{"compound": "trigonal CdMgTe2", "space_group": "P3m1, trigonal", "system": "-1.6% biaxial strain in the (0001) plane", "method": "GLLB-SC", "mean electron mass [electron masses]": 0.15}
{"compound": "HfSn3Se8", "system": "two-dimensional (2D) nanosheet, -1% biaxial strain in its plane", "method": "GGA-PBEsol", "work function [eV]": 5.71}
{"compound": "orthorhombic TaNbO5", "space_group": "Pmc21, orthorhombic", "system": "+3% biaxial strain in the (010) plane", "method": "RPBE", "remark": "doubtful", "mean electron mass [electron masses]": 1.04}
{"compound": "WMo3S8", "space_group": "Pmm2", "method": "r2SCAN+rVV10", "hole mass (harmonic mean over directions) [m_e]": 0.728}
{"compound": "cubic CsPbF3", "space_group": "Pm-3m, cubic", "method": "r²SCAN", "volume [Å³ per atom]": 22.1, "lab value": "volume = 22.12 Å³/atom (diffraction)"}
{"compound": "GaI3O9", "space_group": "P63", "system": "+3.6% biaxial strain in the (0001) plane", "method": "HSE06@PBE", "computed band gap [eV]": 4.78, "lab value": "unstrained GaI3O9 (P63): optical gap = 3.94 eV (at an unstated temperature, by optical measurement)"}
{"compound": "YFe3GaBi", "space_group": "P-6m2", "method": "SevenNet-l3i5 (machine-learned potential)", "remark": "not the ground state; without LO-TO splitting", "top optical phonon [cm⁻¹]": 280}
{"compound": "monoclinic Ir3PdGeSi3", "space_group": "Pm, monoclinic", "method": "r²SCAN", "energy of formation [eV per atom]": -0.65}
{"compound": "orthorhombic BeV2In2", "space_group": "Cmce, orthorhombic", "method": "GGA-PBE", "net moment [μB per atom]": 0.00}
{"compound": "rhombohedral InAlCdO4", "space_group": "R3m, rhombohedral", "method": "GGA-PBEsol", "remark": "without LO-TO splitting", "top optical phonon [cm⁻¹]": 672}
{"compound": "monoclinic Co3NiSiGe", "space_group": "Pm, monoclinic", "method": "SevenNet-0 (machine-learned potential)", "energy of formation [eV per atom]": -0.37}
{"compound": "21R-SiC", "space_group": "R3m, rhombohedral", "system": "+1.5% uniaxial strain along [0001]", "method": "Vashishta (force field)", "energy relative to the unstrained cell [meV/atom]": 2.580, "uniaxial stress, positive in tension [GPa]": 5.321}